Calculated properties

[HSE06 hybrid DFT] In3N2P [Cmc21]: formation energy = -0.02 eV atom⁻¹
[SCAN] SnAgAs [R-3m, no. 166]: density of states within about 0.2 eV of the Fermi energy = 0.278 states/eV per atom
[HSE06+D3] Cl [Cmce, no. 64]: volume per atom = 31.6 Å3/atom; vs experiment: volume = 27.53 Å³/atom (22 K, diffraction)
[DFT (PBEsol)] NaCl-type HgSe, under 1.5 GPa: volume per atom = 22.5 Å3/atom; vs experiment: HgSe (F-43m) at ambient pressure: volume = 27.98 Å³/atom (diffraction)
[DFT-LDA] CdPb2S3 [I4/mmm, no. 139] (remark: doubtful: it includes the strain energy of another functional's geometry): formation energy = -0.56 eV atom⁻¹
[mBEEF] Pd5S [C2/m, no. 12]: density of states within about 0.2 eV of the Fermi energy = 0.745 states/eV per atom
[DFT (PBEsol)] Ni3Sr2O5 [Immm, no. 71]: mass density = 6.060 g/cc, mean nearest-neighbor separation = 2.041 Å, a = 3.367 Å, unit-cell edge length b = 3.884 Å, c-axis length = 18.08 Å, average first-shell bond length around the Ni site = 1.970 Å
[r2SCAN meta-GGA] Pb3Nb2O8 [R-3m]: harmonic mean of the directional hole effective masses = 0.922 m₀
[PBEsol+DMFT] W2NbS3Se3 [P3m1, no. 156]: largest screened d-shell local moment in the paramagnetic phase = 0.220 μB, instantaneous d-shell moment (maximum over sites) = 1.700 μB, quasiparticle mass enhancement 1/Z = 1.125
[DFT (PBEsol)] Ni3PtNb2 [Pmm2, no. 25]: volume per atom = 13.4 Å3/atom
[PBEsol+U+SOC] NaCrS2 [P-3m1]: magnetic moment = 0.75 μB per atom
[RS-DDH] InCs2Sb [P2_1/m, no. 11], under uniaxial strain of +0.5% in the [010] direction: calculated E_g^dir = 0.959 eV
[HSE06 hybrid DFT] AlHf2C [P6_3/mmc, no. 194], at the lattice parameters of Ta2AlC: density of states within about 0.2 eV of the Fermi energy = 0.274 states/eV per atom, shear modulus (VRH average) = 155.6 GPa, Young's modulus E in the Hill approximation = 387.2 GPa, elastic tensor component C11 = 458.2 GPa, elastic tensor component C12 = 138.7 GPa, elastic tensor component C13 = 163.1 GPa
[DFT (PBEsol)] LiNbO3-type TiZnO3, under uniaxial strain of +3.6% in the [0001] direction: calculated E_g^dir = 2.926 eV; vs experiment: unstrained TiZnO3 (R-3): band gap = 3.06 eV
[r2SCAN+rVV10] PbBaNCl [Pmm2, no. 25]: volume per atom = 26.7 Å3/atom
[rev-vdW-DF2] Au2CaGeS2Se2 [C2, no. 5], biaxial ε_∥ = -1.2%, (100) plane: effective mass of electrons = 0.31 m₀
[HSE06 hybrid DFT] Al2Au2Mg2Sr [R-3m, no. 166]: formation energy = -0.46 eV atom⁻¹
[GFN1-xTB (tight binding)] ReW3S8 [P-6m2, no. 187], biaxial ε_∥ = +1.5%, (0001) plane (remark: doubtful: it relaxed to a cell whose proportions differ from the given one's by over 8%): calculated band gap E_g = 0.00 eV
[r2SCAN+rVV10] CuPd [Pmmn, no. 59], at the lattice parameters of PdAg (remark: doubtful: the average over energy may be far from the value at the Fermi level itself, and can even change the other way): density of states within about 0.2 eV of the Fermi energy = 0.589 states/eV per atom
[DFT (PBEsol)] ordered InP0.875Sb0.125 [P-4m2, no. 115], at the lattice parameters of In8As7Sb: incompressibility = 39 GPa
[r2SCAN meta-GGA] ZnCaO2 [Pmmn, no. 59]: calculated E_g^dir = 3.541 eV
[N12] C4H6N4O3S2 [P-1, no. 2] (remark: doubtful): harmonic mean of the directional hole effective masses = 6.950 m₀
[PBE0-1/3] Be2Cd3Se4Te [Imm2, no. 44]: calculated band gap E_g = 2.76 eV
[r2SCAN meta-GGA] SnZr4InN4 [Cm, no. 8]: mass density = 6.745 g/cc, mean nearest-neighbor separation = 2.241 Å, a = 15.89 Å, unit-cell edge length b = 3.289 Å, c-axis length = 6.264 Å, angle between the a and c axes of the conventional cell = 100.1 deg